| crystal | symmetry | case | method | volume [Å³ per atom] | expt. |
|---|---|---|---|---|---|
| Ir3 Mo1 Ti4 | No. 139 | - | rev-vdW-DF2 | 14.9 | - |
| F8 Tl1 V1 | No. 38 | - | CHGNet 0.3.0+D3(BJ) (machine-learned potential) | 13.9 | - |
| Co8 Fe1 | No. 139 | - | PBEsol | 10.5 | - |
| Hg4 S1 Se1 Te2 | No. 40 | - | r2SCAN | 31.6 | - |
| Hg1 Pb1 S1 Se1 | No. 8 | - | MACE-MPA-0 (machine-learned potential) | 28.6 | - |
| L10 FePt | No. 123 | at 4 GPa | MEAM (force field) | 13.1 | FePt (P4/mmm) at ambient pressure: volume = 13.70 Å³/atom (diffraction) |
| Ge1 Hf1 O8 Si2 | No. 143 | +1.6% biaxial strain in the (0001) plane | TPSS | 19.7 | - |
| K3 O4 Sb1 | No. 218 | - | PBEsol | 20.4 | - |
| In2 S2 Se1 | No. 166 | - | PET-MAD-S 1.6+D3(BJ) (machine-learned potential) | 23.2 | - |
| cubic Pb2ScTaO6 | No. 225 | - | SevenNet-0 (machine-learned potential) | 13.8 | - |
| Cd1 Hg1 Se6 Zn4 | No. 156 | - | PBEsol+D3(BJ) | 23.6 | - |
| S2 Sc3 Te2 | No. 12 | - | r2SCAN | 23.9 | - |